Task: estimate the CHGNet 0.3.0 (machine-learned potential) result for Zn$_2$SSe (P$\bar{4}$m2, tetragonal) (+1% biaxial strain parallel to (001)).
Answer: mean atomic volume 22.0 Å3/atom

Task: estimate the r2SCAN meta-GGA result for NiIr$_3$GeSi$_3$ (Pm, monoclinic).
Answer: E$_{form}$ -0.59 eV atom⁻¹

Task: estimate the revPBE result for MoHfGe$_2$ (Pmmn, orthorhombic) (keeping the HfTiGe$_2$ lattice).
Answer: electronic density of states near the Fermi level (within about 0.4 eV) 0.659 states/eV per atom

Task: estimate the PET-OMAD-S (machine-learned potential) result for SnPb$_3$Te$_4$ (P4/mmm, tetragonal) (-2.4% biaxial strain parallel to (001)).
Answer: mean atomic volume 31.4 Å3/atom

Q: What does DFT (PBE) give for Zn$_2$MgO$_3$ (Cmc2$_1$, orthorhombic) (+3% biaxial strain parallel to (001))?
A: The first-shell Mg bond distance (max.) is 2.014 Å and the out-of-plane strain ε$_⊥$ for the (001) orientation is -3.204 %.

Q: What does PET-OMat-S (machine-learned potential) give for WSnTe$_8$ (P422, tetragonal)?
A: The Voigt–Reuss–Hill shear modulus is 7.59 GPa, the modulus of elasticity (Hill average) is 19.77 GPa, the C11 is 46.17 GPa, the C12 is 13.09 GPa, the C13 is 1.58 GPa and the C33 is 31.41 GPa.

Q: What does PET-MAD-S 1.6 (machine-learned potential) give for KSbSe$_2$ (P2/c, monoclinic) (-4.5% biaxial strain parallel to (100))?
A: The mean atomic volume is 31.3 Å3/atom.
As measured, unstrained KSbSe2 (P-1) has a volume of 30.48 Å³/atom (diffraction).

Task: estimate the PBE+D3(BJ) result for Mo$_2$S$_3$Te (Pmn2$_1$, orthorhombic).
Answer: density 6.042 g cm⁻³, average nearest-neighbor distance 2.451 Å, a 3.235 Å, unit cell dimension b 5.565 Å, lattice parameter c 12.69 Å and mean bond length between the Mo site and its 6 nearest neighbours 2.482 Å